Computed values

We ran DFT (r2SCAN) on CsK$_{2}$RbAu$_{2}$P$_{2}$ (Pm, #6) ((001) in-plane biaxial strain of +1%) and found that its volume is 31 Å³/atom.

When Ag$_{2}$ScAlO$_{4}$ (P-6m2, #187) (2/2 superlattice) is calculated with BEEF-vdW, the volume is 13 Å³/atom.

We ran hybrid DFT (HSE06) on HfNbRuZn (I4/mmm, #139) and found that its volume is 17 Å³/atom.

We ran HSE06+D3(BJ) on NiSe$_{2}$ (P-3m1, #164) ((0001) in-plane biaxial strain of -2.4%) and found that its volume is 16 Å³/atom. Measurements on unstrained NiSe2 (Pa-3) find a volume of 17.65 Å³/atom (diffraction).

We ran hybrid DFT (HSE06) on LiY$_{2}$AuO$_{2}$Te$_{2}$ (P-4m2, #115) and found that its volume is 20 Å³/atom.

When Sn$_{3}$S$_{3}$Se$_{2}$Te (P3m1, #156) is calculated with r2SCAN+rVV10, the volume is 26 Å³/atom.

When Y$_{2}$S$_{3}$ (C2/c, #15) is calculated with vdW-DF3-opt1, the volume is 25 Å³/atom. In experiments on Y2S3 (P21/m), the volume is 23.57 Å³/atom (293 K, diffraction).

We ran vdW-DF-cx on LaFeGa$_{5}$ (P4/mmm, #123) (remark: not the ground state; doubtful) and found that its volume is 18 Å³/atom.